How well do first-principles methods describe CH6O8P2Pu (P21/c)?

### Volume
| source | value | notes |
|---|---|---|
| r2SCAN+rVV10 | 9.65 Å³/atom | calculated |
| lab | 9.93 Å³/atom | 100 K, diffraction |